crystal	symmetry	case	functional	remark	result	measured
monoclinic Co4Cu5Ni	P2/m, monoclinic	-	EV93	-	density of states within about 0.2 eV of the Fermi level 0.937 states/eV per atom; spin polarisation near the Fermi level -64.11 %; largest spin moment on one atom 1.771 μB	-
hexagonal Mn2CoN	P-6m2, hexagonal	-	HSE	-	theoretical band gap 0.00 eV	-
VNi5	Cmmm	-3% uniaxial strain along [001]	MEAM (force field)	doubtful: it relaxed to a cell whose proportions differ from the given one's by over 8%	energy relative to the unstrained cell 12.62 meV/atom; uniaxial stress, positive in tension -11.65 GPa	-
tetragonal FePt2Ga	I4/mmm, tetragonal	-	PET-OMat-S (machine-learned potential)	without LO-TO splitting	highest zone-center phonon frequency 202 cm⁻¹	-
rhombohedral CaPdAlGe	R3m, rhombohedral	-	GGA-PBEsol	-	volume 20.4 Å³ per atom	-
trigonal GaAl2As3	P3m1, trigonal	-	rSCAN	-	volume 22.8 Å³ per atom	-
monoclinic Li2CdTe2	P21/m, monoclinic	under 1.5 GPa pressure	PBE0	-	theoretical band gap 2.27 eV	-
rhombohedral TiSe2 (titanium(IV) selenide)	R-3m, rhombohedral	under 4 GPa pressure	r2SCAN+D3(BJ)	-	volume 21.7 Å³ per atom	TiSe2 (P-3m1) at ambient pressure: volume 21.80 Å³/atom (diffraction)
V2Se5	Pmmn	-	MVS	-	hole mass (harmonic mean over directions) 0.798 m_e; median energy of the optical transitions 2.268 eV	-
InOBr	Pmmn	-	evGW@r2SCAN	-	theoretical smallest direct gap 4.805 eV	-
hexagonal Ni3AuSn2	P6/mmm, hexagonal	ordering with P6/mmm symmetry, 33% of pairs unlike	HSE	doubtful: it includes the strain energy of another functional's geometry	formation energy -0.14 eV per atom	-
RbPrS2	R-3m	+1.5% biaxial strain in the (0001) plane, other dimensions held	GGA-PBEsol	-	net magnetic moment 0.50 μB per atom	-
tetragonal Cd2Hg2ZnSe5	I-4m2, tetragonal	-2% [001] uniaxial strain	Stillinger-Weber (force field)	-	energy relative to the unstrained cell 1.797 meV/atom; uniaxial stress, positive in tension -1.061 GPa	-
Ti3Au3Zn3Al2Ga	P-1	P-1 order with 56% unlike pairs	r²SCAN	-	density 9.353 g/cm³; mean distance to the nearest neighbour 2.753 Å; lattice constant a 5.673 Å; lattice constant b 8.721 Å; lattice constant c 8.933 Å	-
AgBC4N4	P-43m	+1.6% biaxial strain in the (001) plane	r²SCAN	-	onset of strong absorption (10 per μm) 4.572 eV; reflectance at 589 nm 6.569 %; refractive index at 589 nm 1.689; extinction coefficient at 589 nm 0.000; refractive index at 193 nm 1.605; extinction coefficient at 193 nm 0.006	-
Sn2SeTe	-	2D sheet	r²SCAN	-	ionization potential 4.41 eV	-